DFT results

YNi$_2$B$_2$C (I4/mmm, no. 139), (100) in-plane biaxial strain of +2.4% by GGA-PBEsol -> room-temperature resistivity 34.1 uOhm cm; vs lab value: unstrained YNi2B2C (I4/mmm): resistivity 50 μΩ cm (polycrystal, 300 K, four-probe)
ordered Ag$_2$ZnSiSe$_{1.5}$S$_{2.5}$ (P1, no. 1), +1.5% uniaxial strain parallel to [100] by GGA-PBEsol -> cell volume per atom 21.5 Å³ per atom
BaSnN$_2$ (I$\bar{4}$2d, no. 122) by PET-OMAD-S (machine-learned potential) (remark: without LO-TO splitting) -> highest optical phonon frequency at Γ 658 cm^-1
CuInSiS$_4$ (I$\bar{4}$, no. 82), (001) in-plane biaxial strain of -0.5% by r²SCAN+D4 -> static dielectric constant ε$_0$ 8.9